First-principles data

CdBa2F6 (space group No. 139), at the lattice parameters of Ba2MgF6 by TASK => calculated bandgap energy 5.8 eV
Zr5Se6Te4 (space group P-3m1), +1% biaxial strain in the (0001) plane, other dimensions held by HSE06 => calculated bandgap energy 0.0 eV
UGeS (space group No. 129) by HSEsol => calculated bandgap energy 0.0 eV
post-perovskite MgGeO3 (space group Cmcm), +1% biaxial strain in the (001) plane, other dimensions held by LAK => calculated bandgap energy 3.4 eV; vs lab value: unstrained MgGeO3 (Pbca): optical gap = 5.68 eV (polycrystal, 295 K, diffuse reflectance)
C4H16B5NO11 (space group P1), -0.75% biaxial strain in the (001) plane by PBEsol+D3 => calculated bandgap energy 5.7 eV
fcc Ir, (110) biaxial strain, ε = -1.5% by MN12-SX => calculated bandgap energy 0.0 eV; vs lab value: unstrained Ir (fcc, Fm-3m): band gap = 0 eV (a metal, no gap)
Sb5Se2 (space group No. 139) by HSE12 => calculated bandgap energy 0.0 eV
Zn2AgCu3Si2Te8 (space group No. 5) by LDA (remark: doubtful: the gap is so narrow that the bands may be crossed or inverted) => calculated bandgap energy 0.1 eV
Cd4BeS5 (space group No. 82), +2.25% equibiaxial strain in (001), other strain components zero by vdW-DF3-opt1 => calculated bandgap energy 1.3 eV
PdSBr (space group No. 12) by GW (G₀W₀@HSE06) => calculated bandgap energy 2.1 eV
C18H14O2Se2 (space group P-1) by rVV10 => calculated bandgap energy 0.6 eV
CdTi4SiC2 (space group No. 187), at the lattice parameters of Ti4InSiC2 by MS1 => calculated bandgap energy 0.0 eV
TiTe3 (space group No. 11), uniaxially strained by +3% along [100] by optB88-vdW => calculated bandgap energy 0.0 eV
Ir2Mo (space group No. 191), at the lattice parameters of MoNi2 by rMGGAC => calculated bandgap energy 0.0 eV
LaGaN2 (space group P3121), -2.4% uniaxial strain along [0001] by HSE06 => calculated bandgap energy 3.9 eV
Al5AgIrY (space group No. 12), uniaxially strained by -1% along [010] by HSE06 => calculated bandgap energy 0.0 eV
Cd2Mg2CsAs3 (space group No. 47), at the lattice parameters of CsMg2Zn2As3 by HSE06 => calculated bandgap energy 1.1 eV
Ti3HfC3Si (space group No. 160), +1% strain along [0001], no Poisson relaxation by r2SCAN => calculated bandgap energy 0.0 eV
GaAgSe2 (space group No. 84), at the lattice parameters of AuGaSe2 by M06-SX => calculated bandgap energy 3.6 eV; vs lab value: unstrained GaAgSe2 (I-42d): band gap = 1.83 eV
Sc6Bi2SbS3 (space group C2/m) by HSE03 => calculated bandgap energy 0.0 eV
PbS (space group Amm2), +1% biaxial strain in the (001) plane by HSE06 => calculated bandgap energy 0.8 eV; vs lab value: unstrained PbS (NaCl type, Fm-3m): band gap = 0.42 eV
AuRhSe2 (space group P63/mmc) by r2SCANh => calculated bandgap energy 0.9 eV
TiSr4Ba2O8 (space group No. 139) by WC => calculated bandgap energy 2.7 eV
Al3GaPd4La2 (space group No. 115), uniaxially strained by -2.4% along [001] by vdW-DF => calculated bandgap energy 0.0 eV